DFT results

Compound & Symmetry & Case & Theory & Remark & Result & experiment \\
\hline
antiperovskite Mn3GaC & Pm-3m & - & LDA & - & net moment 0.72 μB/atom & saturation moment per atom 0.852 μB (cubic perovskite, ferromagnetic cubic phase) \\
BaAl2Te4 & I422 & - & rev-vdW-DF2 & - & energy of formation -0.96 eV/atom & - \\
TaTiHfN₃ & P3̄m1, trigonal & P-3m1 order with 0% unlike pairs & r2SCAN & - & volume 10.6 Å³/atom & - \\
germanium(IV) selenide & P6₂22, hexagonal & - & HSE03 & - & computed band gap 0.70 eV & GeSe2 (amorphous): optical gap 2.2 eV (optical absorption) \\
ordered Hf₀.₅Zr₀.₅ & P6̄m2, hexagonal & - & r2SCAN & - & computed band gap 0.00 eV & - \\
VAlMg₂O₆ & Cc, monoclinic & - & PET-OMat-S (machine-learned potential) & - & shear modulus (Hill average) 48.80 GPa; Young's modulus (Hill average) 126.6 GPa; Poisson's ratio (Hill average) 0.297; longitudinal speed of sound in a polycrystal 7.347 km/s; transverse speed of sound in a polycrystal 3.945 km/s; elastic Debye temperature 576.3 K & - \\
ordered CoS₀.₅Se₀.₅ & P4mm, tetragonal & - & LDA & doubtful: it includes the strain energy of another functional's geometry & energy of formation -0.46 eV/atom & - \\
IrAuGe2 & Pmn21 & - & PBE & - & energy of formation -0.09 eV/atom & - \\
zirconium disilicide & Fddd, orthorhombic & - & r²SCAN+rVV10 & doubtful: it includes the strain energy of another functional's geometry & energy of formation -0.56 eV/atom & ZrSi2 (orthorhombic, Cmcm): formation enthalpy -159.4 kJ/mol (298 K) \\
TiHfPb₂O₆ & Pmm2, orthorhombic & -3% biaxial strain in the (001) plane & SevenNet-l3i5 (machine-learned potential) & - & volume 14.4 Å³/atom & - \\
Ni₄Pt₃Fe₅ & Pm, monoclinic & +2.4% biaxial strain in the (001) plane & MACE-MPA-0 (machine-learned potential) & - & volume 13.2 Å³/atom & - \\
Sc₂TiLa₃O₉ & Cmmm, orthorhombic & on the lattice of La3TiAl2O9 & WC & - & density of states within about 0.4 eV of the Fermi level 0.314 states/eV per atom & - \\
Nb₂VTaO₁₀ & Cm, monoclinic & - & PBE0 & - & computed smallest direct gap 3.079 eV & - \\
Ba₂Cs₂Cl₃I₃ & Pmmm, orthorhombic & - & PBE & - & volume 53.5 Å³/atom & - \\
ordered Ga₁.₅Al₀.₅O₃ & Cm, monoclinic & +2% uniaxial strain along [001] & PBEsol & - & lattice constant a 12.02 Å; lattice constant b 3.007 Å; lattice constant c 5.890 Å; density 5.357 g/cm³; mean distance to the nearest neighbour 1.860 Å; shortest distance from Ga to its first shell of neighbours 1.838 Å & - \\
BaSrRu2O6 & P4/mmm & -4.5% biaxial strain in the (001) plane, other dimensions held & PBE & - & mean distance to the nearest neighbour 2.092 Å; shortest distance from Sr to its first shell of neighbours 2.708 Å; longest distance from Sr to its first shell of neighbours 2.717 Å & - \\
Cu₆Au & R3̄m, rhombohedral & -0.5% uniaxial strain along [0001] & RPBE & - & volume 13.6 Å³/atom & - \\
TaLi₂SbO₆ & R3, rhombohedral & at 9 GPa & PBE & - & volume 10.1 Å³/atom & - \\
GePbCSn & P3m1 & +3% biaxial strain in the (0001) plane & RPBE & - & volume 27.3 Å³/atom & - \\
HfNb₃O₈ & C222, orthorhombic & - & PBE & doubtful & density of states within about 0.4 eV of the Fermi level 0.390 states/eV per atom & - \\
nickelous oxide & R3̄m, rhombohedral & - & LDA & - & computed band gap 0.60 eV & band gap 3.5 eV (4 K, optical reflectivity) \\
Y2HfSiO7 & Cm & - & HSE06 & - & computed smallest direct gap 6.460 eV & - \\
ordered Hf₀.₅Zr₀.₅O₂ & I4₁/a, tetragonal & +1% biaxial strain in the (001) plane & PET-OMat-S (machine-learned potential) & - & volume 11.6 Å³/atom & - \\
Cu₆PtIr & P6̄m2, hexagonal & - & PET-OMat-S (machine-learned potential) & - & shear modulus (Hill average) 53.60 GPa; Young's modulus (Hill average) 145.9 GPa; elastic constant C11 261.6 GPa; elastic constant C12 156.3 GPa; elastic constant C13 115.1 GPa; elastic constant C33 281.3 GPa & - \\